Crystal, Symmetry, Functional, Volume [Å³/atom], experiment
ZnSiO₃ (zinc metasilicate), C2/m, MACE-MPA-0 (machine-learned potential), 9.9, ZnSiO3 (C2/c): volume = 11.05 Å³/atom (diffraction)